1. PtCaO2 (R-3m): DFT (PBE) computed band gap 0.00 eV
2. zinc-blende AlAs (F-43m): PBE+D3 mean electron mass 0.33 electron masses [measured: electron mass = 0.34 m_e (300 K, density-of-states, per valley)]
3. zinc-blende ZnS (F-43m): DFT (PBE) computed smallest direct gap 2.224 eV [measured: band gap = 3.68 eV (zinc blende, direct, bulk)]
4. magnesium monoxide (MgO) (Fm-3m): GLLB-SC computed smallest direct gap 8.222 eV [measured: band gap = 7.8 eV (magnesia)]
5. SrHgO2 (R-3m), -0.75% equibiaxial strain in (0001): DFT (PBEsol) bulk modulus 65 GPa
6. Mg3Sb2 (P-3m1), at 3 GPa: DFT (LDA) (remark: doubtful: the gap is so narrow that the bands may be crossed or inverted) computed smallest direct gap 1.289 eV
7. Ta2VNbC2 (P3m1): DFT (PBEsol) elastic constant C33 467.9 GPa, elastic constant C44 94.54 GPa, Drude plasma energy (mean over directions) 2.497 eV, Drude plasma energy (in the basal plane) 2.484 eV, Drude plasma energy (along c) 2.523 eV, resistivity times mean free path, ρλ (mean over directions) 31.35 10⁻¹⁶ Ω m²
8. InB2P3 (I-4m2): DFT (PBEsol) (remark: doubtful) density of states within about 0.2 eV of the Fermi level 0.058 states/eV per atom
9. alpha-magnesium dihydride: GW (G0W0 from PBE) computed smallest direct gap 6.719 eV
10. Pb2ZnSTe2 (P-3m1): DFT (LDA) elastic constant C33 85.86 GPa, elastic constant C44 24.80 GPa, Poisson's ratio (Hill average) 0.342, longitudinal speed of sound in a polycrystal 3.286 km/s, transverse speed of sound in a polycrystal 1.608 km/s, elastic Debye temperature 181.3 K
11. TiMoAl2 (I4/mmm): DFT (r2SCAN) resistivity times mean free path, ρλ (in the basal plane) 12.92 10⁻¹⁶ Ω m², resistivity times mean free path, ρλ (along c) 8.367 10⁻¹⁶ Ω m²
12. cubic rhenium(VI) oxide, ε_biax = -3% in the (111) plane, all other strains zero: DFT (PBEsol) mean Fermi velocity 9.351 10⁵ m/s, Drude plasma energy (mean over directions) 6.146 eV, Drude plasma energy (in the basal plane) 6.095 eV, Drude plasma energy (along c) 6.247 eV, resistivity times mean free path, ρλ (mean over directions) 12.37 10⁻¹⁶ Ω m², resistivity times mean free path, ρλ (in the basal plane) 12.51 10⁻¹⁶ Ω m² [measured: ReO3 (Pm-3m): plasma energy = 5.5 eV (by Drude analysis of optical data, on a bulk sample); unstrained ReO3 (Pm-3m): plasma energy = 5.5 eV]